Computed values

We ran r2SCAN+rVV10 on MgCrSb (space group P4/nmm) and found that its magnetic moment is 0.00 μB per atom.
We ran GGA-PBE on Cu$_5$Si$_2$S$_7$ (space group C2) and found that its magnetic moment is 0.00 μB per atom.
When HfNi$_3$ (space group R$\bar{3}$m) is calculated with r²SCAN, the bulk modulus is 201 GPa.
When Cs$_4$Fe$_2$O$_3$Se$_2$ (space group P$\bar{3}$m1) is calculated with r2SCAN+rVV10, the volume is 27.8 Å³ per atom.
We ran r2SCAN+D4 on SiClF$_3$ (space group Cmc2$_1$) and found that its calculated band gap is 7.21 eV.
When RbMn2AlO6 (space group R-3) is calculated with r2SCAN+rVV10, the shear modulus is 39 GPa and the Young's modulus is 100 GPa.
When EuBe$_3$O$_4$ (space group P$\bar{6}$2c) is calculated with r²SCAN, the density is 5.00 g/cm³, the energy above competing phases is 25 meV/atom and the cohesive energy is 6.08 eV/atom.
When ordered Mg$_{0.25}$Zn$_{0.75}$Te (space group I$\bar{4}$2m) is calculated with an optimally tuned hybrid with spin-orbit coupling, the calculated band gap is 2.67 eV. Experimentally, Mg0.25Zn0.75Te (alloy, F-43m) has a band gap of 2.4 eV (UV-vis-NIR transmittance).
When Cs2ThF6 (space group I4/mmm) is calculated with HSE, the volume is 33.7 Å³ per atom.
We ran HSE on Li3SbS4 (space group P-43m) and found that its calculated band gap is 2.38 eV.
When LaAgTiO4 (space group P4/nmm) is calculated with r²SCAN, the magnetic moment is 0.00 μB per atom.
We ran r²SCAN on Fe$_4$Ni$_5$Ge$_3$ (space group I$\bar{4}$m2) and found that its volume is 11.7 Å³ per atom.